antiperovskite InNTi3, at 1.5 GPa | DFT-PBEsol | V/N: 14 Å3/atom
Si4TaV (P2, No. 3) | DFT (LDA) | V/N: 13 Å3/atom
ordered PbS0.5Te0.5 (P4/nmm, No. 129), at 4.5 GPa | DFT-r2SCAN | V/N: 29 Å3/atom
AlCoIrTi (Pmmm, No. 47) | DFT-PBE | V/N: 14 Å3/atom
Si8Ti3W (Amm2, No. 38) | DFT-r2SCAN | V/N: 14 Å3/atom
SSeTe4Zn6 (P3, No. 143) | SevenNet-l3i5 (machine-learned potential) | V/N: 27 Å3/atom
β-manganese dioxide, -1% biaxial strain in the (001) plane | DFT-PBEsol | V/N: 9 Å3/atom; vs measured: unstrained MnO2 (P42/mnm): volume 9.30 Å³/atom (diffraction)
barium hexafluorostannate (BaSnF6) (R-3, No. 148), +1.5% biaxial strain in the (0001) plane | DFT-PBE (remark: doubtful: the cell may not be fully relaxed) | V/N: 16 Å3/atom